Computed values

[PET-OMAD-S (machine-learned potential)] TaNb₂WSi₄ in R3m (remark: doubtful: it relaxed to a cell whose proportions differ from the given one's by over 8%): ΔE_f = 0.0 eV atom⁻¹
[GFN1-xTB (tight binding)] In₅GaN₆ in Cm, +1.6% uniaxial deformation along [001]: strain energy per atom = 0.983 meV per atom, tension-positive uniaxial stress = 1.207 GPa
[HSE06@PBE] Pb₃W₂O₉ in R3̄c: calculated minimum direct band gap = 4.387 eV
[HSE06@PBE] Mg₃PAs in Pmm2, (001)-plane biaxial strain: +3%, cell clamped out of plane: calculated E_gap = 1.7 eV
[PET-MAD-S 1.6 (machine-learned potential)] rock salt hafnium monocarbide, +1% uniaxial deformation along [001] (remark: without LO-TO splitting): maximum zone-center phonon frequency (no LO-TO splitting) = 418 cm-1
[GGA-PBEsol] LaBiAl₂O₆ in R32, (0001) in-plane biaxial strain of +1%: calculated E_gap = 2.6 eV
[r²SCAN] Cs2SnSe3 in C2/m: electron band mass = 0.45 m_0
[PBE+D3(BJ)] SiSe2 in Ibam, -2.4% uniaxial strain along [001]: electron band mass = 0.58 m_0
[GGA-PBE] zinc blende scandium mononitride in F4̄3m: relative permittivity ε_r (electronic contribution, averaged over directions) = 6.646; vs experiment: ScN (Fm-3m): electronic permittivity 8.3 (film, spectroscopic ellipsometry)
[HSE06@PBE] α-LiSiNO: calculated minimum direct band gap = 6.857 eV
[GGA-PBEsol] TiVSi₄ in F222, (100) in-plane biaxial strain of +1%: V/N = 13 Å3/atom
[PET-OMat-S (machine-learned potential)] Ru₂Rh₃Co₃ in P3m1, (0001) in-plane biaxial strain of +1%: V/N = 13 Å3/atom
[DFT-LDA] ordered AlTe₀.₅Se₀.₅, 2D sheet, ε_biax = +1% in plane: EA = 3.9 eV
[PET-OMat-S (machine-learned potential)] CrVO4-type PVO₄ in Cmcm, (001) in-plane biaxial strain of -2.25%: strain energy per atom = 8.610 meV per atom, mean in-plane stress σ_∥ (positive = tensile) = -5.479 GPa
[GGA-PBE] In₂Al₅As₅Sb₂ in R3m, (0001) in-plane biaxial strain of +1%: strain perpendicular to the (0001) plane = -0.500 %
[PET-OMat-S (machine-learned potential)] In2Al3N5 in R3m: ΔE_f = -0.7 eV atom⁻¹